{"compound": "WTe2", "space_group": "R3m", "system": "+1.5% biaxial strain in the (0001) plane", "method": "HSE06", "computed band gap [eV]": 1.08, "lab value": "WTe2 (1T' monolayer, Pmn21): band gap = 0.06 eV (monolayer, film, doped, ARPES)"}
{"compound": "Pb7S2SeTe4", "space_group": "R3m", "method": "PET-MAD-S 1.6 (machine-learned potential)", "remark": "without LO-TO splitting", "top optical phonon [cm-1]": 212}